Calculated properties

* LiBi$_{2}$Cl$_{7}$ [P$\bar{1}$]: r²SCAN + spin-orbit coupling r2SCAN gap with the coupling 2.76 eV
* Na4LiBr5 [C2/m]: r²SCAN + spin-orbit coupling r2SCAN gap with the coupling 5.00 eV
* C$_{16}$H$_{8}$F$_{2}$N$_{2}$O$_{2}$ [P2$_{1}$/c]: r²SCAN + spin-orbit coupling r2SCAN gap with the coupling 0.93 eV [experiment: C16H8F2N2O2 (P21/c): optical gap = 1.66 eV (film, 20 nm, UV-vis absorption)]
* C$_{10}$H$_{4}$O$_{2}$S$_{2}$ [P2$_{1}$/c]: r²SCAN + spin-orbit coupling r2SCAN gap with the coupling 1.82 eV
* Ag2TiTe3 [C2/m]: r²SCAN + spin-orbit coupling r2SCAN gap with the coupling 0.17 eV
* C17H14N2O3 [P-1]: r²SCAN + spin-orbit coupling r2SCAN gap with the coupling 2.17 eV
* LiP$_{7}$ [I4$_{1}$/acd]: r²SCAN + spin-orbit coupling r2SCAN gap with the coupling 1.90 eV
* KCeAuSe$_{3}$ [Cmcm]: r²SCAN + spin-orbit coupling r2SCAN gap with the coupling 0.58 eV